1. zinc blende InAs (F-43m), (001) in-plane biaxial strain of -3%: SevenNet-l3i5+D3(BJ) (machine-learned potential) volume 27.9 A^3/atom [experimental value: unstrained InAs (F-43m): volume = 27.79 Å³/atom (diffraction)]